DFT results

Calculations on Na₂InGaSe₄ (space group I4̄, no. 82) with PET-OMAD-S+D3(BJ) (machine-learned potential) (remark: doubtful: it relaxed to a cell whose proportions differ from the given one's by over 8%) yield a lowest optical phonon frequency at Γ (imaginary shown as negative) of 66.47 cm^-1. With rVV10, we obtain for Mo2ReSnS8 (space group Pm) a mean atomic volume of 19.8 Å^3/atom. Calculations on cubic BaTiO₃ (space group Pm3̄m, no. 221) with DFT-PBEsol yield a mean atomic volume of 12.5 Å^3/atom. As measured, it has a volume of 12.86 Å³/atom (diffraction). Calculations on Hf₄N (space group Cmce, no. 64) (at 5 gigapascals) with DFT-r2SCAN yield a longest N bond length in the first coordination shell of 2.212 Å and a volume change of -3.234 %. Calculations on In₃GaAs₃P (space group P4/mmm, no. 123) (-2.4% (001) biaxial strain) with DFT-HSE06 yield a calculated E_g of 0.00 eV. Calculations on LuAgS2 (space group I41md) with DFT-PBEsol yield a directionally averaged hole effective mass (harmonic mean) of 0.537 mₑ. Calculations on Cd₄IrAuIn₂ (space group P6̄m2, no. 187) with r²SCAN+SOC yield a density of states N(E) averaged over approximately E_F ± 0.2 eV of 0.248 states/eV per atom. Calculations on C₄H₁₂Br₄CuN₂ (space group C2/c, no. 15) (at 12 gigapascals) with HSE06+D3 yield a longest N bond length in the first coordination shell of 1.031 Å and a volume change of -28.96 %. With DFT-HSE06, we obtain for AcCd₂BiO₆ (space group R3, no. 146) (R3 chemical order, 71% hetero-pairs) a calculated E_g of 2.29 eV. With DFT-HSE06, we obtain for HfFeCo₄ (space group F4̄3m, no. 216) a magnetic moment of 1.49 Bohr magnetons per atom. Calculations on Fe₆GaGe (space group P4/mmm, no. 123) (+3% (001) biaxial strain) with rSCAN yield a density of states N(E) averaged over approximately E_F ± 0.2 eV of 0.450 states/eV per atom, a near-E_F spin polarization of 0.46 %, a maximum spin magnetic moment on a single atom of 2.647 μB, an elastic strain energy of 7.479 meV/atom and an average in-plane stress (σ_xx + σ_yy)/2 (tensile > 0) of 2.947 GPa. Calculations on alpha-KrF₂ (space group I4/mmm, no. 139) (at 1.5 gigapascals) with GLLB-SC (remark: doubtful: the differences between the cells may be largely numerical noise or rounding) yield a CBM effective mass of 1.10 mₑ. Calculations on BaSnCuSe3 (space group P21/m) (+2% biaxial strain in the (010) plane) with DFT-HSE06 yield a calculated E_g of 0.00 eV. Calculations on FeCu₄S₅ (space group I4̄, no. 82) with DFT-r2SCAN yield a density of states N(E) averaged over approximately E_F ± 0.2 eV of 0.676 states/eV per atom and a near-E_F spin polarization of 27.70 %. Calculations on Mg₄S₂SeTe (space group P4̄m2, no. 115) with DFT-PBEsol yield a C13 of 43.47 GPa, a C33 of 55.41 GPa, a C44 of 20.94 GPa, a ν_VRH of 0.362, a longitudinal acoustic velocity (polycrystalline average) of 4.825 km/s and a v_t (polycrystal) of 2.243 km/s. With DFT-PBEsol, we obtain for LaPd4Ag (space group F-43m) a lowest optical phonon frequency at Γ (imaginary shown as negative) of 61.26 cm^-1. With DFT-PBEsol, we obtain for Ga7P3As4 (space group R3m) a directionally averaged hole effective mass (harmonic mean) of 0.145 mₑ. With DFT-PBEsol, we obtain for NiHgF₆ (space group R3̄, no. 148) a C33 of 66.24 GPa, a C44 of 25.14 GPa, a ν_VRH of 0.315, a longitudinal acoustic velocity (polycrystalline average) of 2.928 km/s, a v_t (polycrystal) of 1.522 km/s and a Debye temperature from elastic constants of 217.5 K. With LAK, we obtain for CuCrTe₂ (space group Cm, no. 8) (remark: not the ground state) a magnetic moment of 0.00 Bohr magnetons per atom. With DFT-PBEsol, we obtain for K₂CaH₄ (space group I4/mmm, no. 139) a Hill shear modulus of 14.87 GPa, a VRH-averaged elastic modulus E of 36.20 GPa, a C11 of 47.85 GPa, a C12 of 6.71 GPa and a C13 of 9.90 GPa. With Tersoff (force field), we obtain for ideal β-cristobalite SiO₂ (under uniaxial strain of +3% in the [111] direction) an elastic strain energy of 6.031 meV/atom and a uniaxial tensile stress (negative in compression) of 3.602 GPa. Calculations on MnIr₃ (space group Cmcm, no. 63) with DFT-HSE06 (remark: doubtful: it includes the strain energy of another functional's geometry) yield an E_f of -0.10 eV per atom. With PET-OMat-S (machine-learned potential), we obtain for Cr₃Hf₂Ta₃C₈ (space group P2/m, no. 10) (under uniaxial strain of +4.5% in the [001] direction) a mean atomic volume of 10.9 Å^3/atom. With GFN1-xTB (tight binding), we obtain for HfSi3C4 (space group Amm2) a mean atomic volume of 12.5 Å^3/atom.